Crystal  Space group  Case  Method  Volume [Å3/atom]  measured
Cu2InAlO4  P-6m2  +2% uniaxial strain along [0001]  PET-OMat-S (machine-learned potential)  12.2  -
trigonal Pb3C2Ge  P3m1  at p = 2 GPa  PBEsol+SOC  21.2  -
Rb2PtI6  Fm-3m  -  r²SCAN  40.9  volume = 39.20 Å³/atom (diffraction)
tetragonal Ru2TaTi  P4/mmm  at p = 2 GPa  GGA-PBEsol  14.6  -
trigonal Ge6Si5C  P3m1  at p = 5 GPa  GFN1-xTB (tight binding)  20.1  -
tetragonal Ta2S5  I4/mmm  at p = 3 GPa  LDA  30.3  -
CoPt3GeSi3  Pm  +1% biaxial strain in the (010) plane  SevenNet-0 (machine-learned potential)  14.8  -
orthorhombic Au2ClI  Amm2  -  PBE+D3(BJ)  26.7  -
monoclinic Zn2MgO3  Cm  biaxial ε∥ = +1%, (001) plane  GGA-PBE  12.4  -
cubic Pb3CdTe4  Pm-3m  biaxial ε∥ = +2.4%, (001) plane  PET-OMAD-S (machine-learned potential)  33.4  -
hexagonal MoWSe2Te2  P-6m2  biaxial ε∥ = +0.5%, (0001) plane  rev-vdW-DF2  23.0  -
rhombohedral In2Al3N5  R-3m  -  MACE-MPA-0 (machine-learned potential)  10.3  -